## InGaO3 in I4/mcm, no. 140, under 3 GPa pressure
SevenNet-l3i5 (machine-learned potential) results
mean atomic volume: 10.9 Å³/atom
lab value: InGaO3 (P63/mmc) at ambient pressure: volume = 11.42 Å³/atom (diffraction)

## CdSnMgO3 in Pmm2, no. 25
DFT (PBEsol) results
mean atomic volume: 17.0 Å³/atom

## InSn in Cmme
revPBE results
mean atomic volume: 28.7 Å³/atom

## wurtzite InSb
CHGNet 0.3.0 (machine-learned potential) results
mean atomic volume: 36.6 Å³/atom
lab value: InSb (F-43m): volume = 33.98 Å³/atom (diffraction)

## Na2Cd2CTe in Pmm2, no. 25
PET-OMat-S (machine-learned potential) results
mean atomic volume: 25.7 Å³/atom

## AgZn2InSe4 in Pm, no. 6, biaxially strained by -2.4% in the (001) plane
DFT-LDA results
mean atomic volume: 23.5 Å³/atom

## Nb4Zr2C3 in C2/m
DFT (PBE) results
mean atomic volume: 15.0 Å³/atom

## klockmannite CuSe, ε_[0001] = +1.6%, uniaxial
DFT (PBEsol) results
mean atomic volume: 19.8 Å³/atom
lab value: unstrained CuSe (P63/mmc): volume = 19.31 Å³/atom (diffraction)

## ReO3-type WO3, ε_[110] = -1%, uniaxial
DFT (r2SCAN) results
mean atomic volume: 13.7 Å³/atom
lab value: unstrained WO3 (P21/c): volume = 13.24 Å³/atom (diffraction)

## Si7C3 in R3m, no. 160, biaxially strained by +0.75% in the (0001) plane
GFN1-xTB (tight binding) results
mean atomic volume: 15.3 Å³/atom

## Ta3Co8Al in R3m, no. 160, under 15 GPa pressure
EAM (force field) results
mean atomic volume: 12.2 Å³/atom

## ScB2N3 in P63/mcm, no. 193
DFT-LDA results
mean atomic volume: 13.3 Å³/atom

## GeSi3O8 in C2/m, no. 12, ε_[001] = +1%, uniaxial
SevenNet-l3i5 (machine-learned potential) results
mean atomic volume: 8.4 Å³/atom

## Cr6RuCoN2 in P4/mmm, no. 123
SevenNet-l3i5 (machine-learned potential) results
mean atomic volume: 10.7 Å³/atom

## hcp W
PET-OMat-S (machine-learned potential) results
mean atomic volume: 16.6 Å³/atom
lab value: W (Im-3m): volume = 15.85 Å³/atom (298 K, diffraction)

## TiO2 in P3121, no. 152
DFT (PBEsol) results
mean atomic volume: 19.7 Å³/atom
lab value: TiO2 (P42/mnm): volume = 10.41 Å³/atom (diffraction)